Ru2LaB2(010) (Fddd) (6.8 Å film) was studied in DFT-PBEsol, where its work function equals 4.05 eV. Within DFT-PBEsol, V2NbC(010) (Cmcm) (4.4 Å film) is found to have a specific surface energy of 3.04 J/m². A neutral native hydrogen interstitial in Ba2SeH2 (P-3m1) (30-atom cell) was studied in DFT-HSE06, where its theoretical largest energy gap near the Fermi level equals 3.022 eV and its theoretical HOMO-LUMO gap equals 0.000 eV. GaS(010) (Pnnm) (9.3 Å film) was studied in AM05, where its work function equals 4.54 eV. Experiment gives GaS (P63/mmc) a work function of 5.8 eV (ultraviolet photoemission in ultrahigh vacuum).